When ZnCr<sub>2</sub>O<sub>4</sub> (zinc chromite) (Fd-3m, No. 227) is calculated with r2SCAN+D3, the calculated band-gap energy is 2.6 eV.

We ran AM05 on SmScO<sub>3</sub> (samarium scandate) (Pnma, No. 62) and found that its incompressibility is 171 GPa.

When Be3Al2Si6O18 (P6/mcc) is calculated with r2SCAN+D3, the c<sub>33</sub> is 291 GPa, the c<sub>44</sub> is 65.5 GPa and the c<sub>66</sub> is 90.3 GPa. Measurements on it find a C33 of 283.4 GPa (hexagonal, single crystal, 298 K), a C44 of 65.3 GPa (beryl, single crystal, 298 K) and a C66 of 97.25 GPa (beryl).

When CdI2-type cobalt(II) iodide is calculated with BLYP (remark: it relaxed far from the starting structure; in its own antiferromagnetic order), the net spin moment is 0.0 μB/atom.

When zinc-blende aluminum arsenide is calculated with DFT (PBE) (remark: without LO-TO splitting), the highest phonon wavenumber at q = 0 (without LO–TO splitting) is 346 cm⁻¹. In the lab, AlAs (F-43m) shows a highest zone-centre phonon of 363 cm⁻¹ (zinc blende, Raman).

When CaTa<sub>4</sub>O<sub>11</sub> (P6<sub>3</sub>22, No. 182) is calculated with PBE0, the formation energy is -3.1 eV/atom.

When SbAs (antimony arsenide) (R3m, No. 160) is calculated with HSEsol, the cell length a is 4.017 Å and the lattice constant c is 10.788 Å. In experiments on it, a = 4.066, c = 10.889 Å (single crystal, 295 K, single-crystal X-ray diffraction).

When YNiGe3 (Cmmm) is calculated with DFT (LDA), the longitudinal sound velocity is 5.46 km s⁻¹, the shear wave velocity is 3.19 km s⁻¹ and the Debye temperature is 408 K. When it is measured, the Debye temperature is 236 K (from the heat capacity, on a single crystal).

We ran DFT (PBE) on NiSO<sub>4</sub> (nickel sulfate) (Cmcm, No. 63) and found that its formation energy is -1.1 eV/atom. Measurements on it find a formation enthalpy of -873.2 kJ/mol (orthorhombic, 298 K).

We ran OFR2, Reuss's bound, as under hydrostatic pressure on rhombohedral antimony telluride (R-3m, No. 166) and found that its incompressibility is 17 GPa. Experiment gives it a bulk modulus of 36.1 GPa (alpha, rhombohedral, powder, equation of state from earlier experiments).

We ran optB86b-vdW on BIBO (bismuth triborate) and found that its cell length a is 7.250 Å, its lattice constant b is 4.857 Å, its lattice constant c is 6.529 Å and its crystallographic angle β is 104.72 °. In experiments on it, a = 7.116, b = 4.993, c = 6.508 Å (monoclinic, crystal structure from earlier work, on the paper's own axes).

When CsDyCdSe3 (Cmcm) (on the r2SCAN+rVV10 structure) is calculated with r2SCAN0 (remark: 4f levels left out), the calculated band-gap energy is 4.0 eV. In the lab, it shows a band gap of 2.57 eV (single crystal, (010) face).